Simulation summary

* LaNiBN in P4/nmm, No. 129: r²SCAN volume 13.0 Å³ per atom [lab value: volume 13.29 Å³/atom (diffraction)]
* BS (boron monosulfide) in R3m, No. 160: LDA volume 13.3 Å³ per atom